| Formula | Symmetry | Case | Functional | Theoretical band gap [eV] | measured |
|---|---|---|---|---|---|
| H₄NF-I | - | (101̄0) facet, 7.5-Å-thick slab | HSEsol | 7.38 | - |
| Cd5Se2Te3 | Cm | (010) surface, 4.6 Å film | HSE06 | 2.70 | bulk CdSe0.4Te0.6 (alloy): band gap 1.32 eV (minimum of gap versus composition) |
| In3Ga2AlAs6 | P3m1 | - | HSE06 | 0.67 | - |
| PbF2 | Fm-3m | (111) surface, 6.9 Å film | PW91 | 4.51 | bulk PbF2 (CaF2 type, Fm-3m): band gap 5.0 eV (approximate) |
| Sb₄Se₃S₃ | Pmn2₁ | - | PBE0@PBE | 1.98 | Sb4Se3S3 (alloy, Pnma): band gap 1.33 eV (nanostructure, optical absorption) |
| ZnCd₂Hg₃S₃Te₃ | Cm | - | r2SCAN+D4 | 0.00 | - |
| beta-trisilicon tetranitride | - | - | HSE06@PBE | 5.75 | Si3N4 (amorphous): band gap 5.0 eV (approximate value) |
| tetragonal strontium tin oxide | - | - | LDA | 1.50 | SrSnO3 (perovskite, Pnma): optical gap 4.06 eV |
| Al₂NP | P3m1 | (112̄0) facet, 3.5-Å-thick slab | HSE06 | 3.54 | - |
| Mg4SSeTe2 | Pmm2 | - | HSE03 | 2.45 | - |
| MgBe₃O₄ | Cm | - | HSE06@PBE | 7.28 | - |
| WMo₃Te₈ | Pmm2 | - | rev-vdW-DF2 | 0.73 | - |